DFT results

formula  symmetry  case  lab value  functional  remark  result
AgAlSiS4  I-4  -  -  DD-RSH-CAM  -  calculated bandgap 4.65 eV
alpha-SnSe  Pnma, orthorhombic  -  hole mass = 0.35 m_e (photoemission)  rev-vdW-DF2  -  hole effective mass m_h* harmonically averaged over directions 0.266 m0; median of the energy distribution of optical transitions 2.418 eV
gold tin antimonide AuSn4Sb  R-3m, rhombohedral  -  -  optB88-vdW  -  electronic density of states near the Fermi level (within about 0.2 eV) 0.431 states/eV per atom
tin copper zinc oxide SnCu2Zn3O6  P31m, trigonal  -  -  MACE-MPA-0 (machine-learned potential)  -  average volume per atom 13.1 Å^3/atom
In4GaN4Bi  R3m, rhombohedral  -  -  DFT (r2SCAN)  -  electronic density of states near the Fermi level (within about 0.2 eV) 0.114 states/eV per atom
barium cobalt carbide Ba3CoC4  C2/m, monoclinic  -  -  DFT (r2SCAN)  -  bulk modulus 46 GPa
Cd4Cu2S5O  C2/m, monoclinic  at 5 gigapascals  -  DFT (PBEsol)  -  electronic density of states near the Fermi level (within about 0.4 eV) 0.262 states/eV per atom
ordered SrCuCrTe0.5S2.5  Pm, monoclinic  -  -  PET-OMat-S (machine-learned potential)  -  average volume per atom 20.8 Å^3/atom
lead beryllium cadmium selenide Pb2BeCd3Se6  P3m1, trigonal  -  -  PET-MAD-S 1.6 (machine-learned potential)  -  average volume per atom 29.6 Å^3/atom
rubidium potassium tin chloride RbKSnCl6  I-4, tetragonal  -  -  HLE16  doubtful  hole effective mass m_h* harmonically averaged over directions 3.089 m0
hexagonal diamond Si  P6_3/mmc, hexagonal  -  Si (Fd-3m): volume = 20.02 Å³/atom (298 K, diffraction)  Tersoff (force field)  -  average volume per atom 20.0 Å^3/atom
YAuPb intermetallic  P6_3/mmc, hexagonal  -  -  DFT (PBEsol)  -  heat of formation -0.57 eV per atom
Sn2Cd2SeTe3  Cmmm  -  -  PET-OMAD-S (machine-learned potential)  -  bulk modulus 47 GPa
SnPd2SbBi2  Cm, monoclinic  -  -  DFT (PBEsol)  doubtful  electronic density of states near the Fermi level (within about 0.2 eV) 0.473 states/eV per atom
Bi2TeO6  Cmce, orthorhombic  biaxial ε_∥ = -2%, (100) plane  -  hybrid DFT (HSE06)  -  calculated bandgap 2.86 eV
Co4Rh5Zn intermetallic  P4/mmm, tetragonal  -  -  DFT (r2SCAN)  -  calculated bandgap 0.00 eV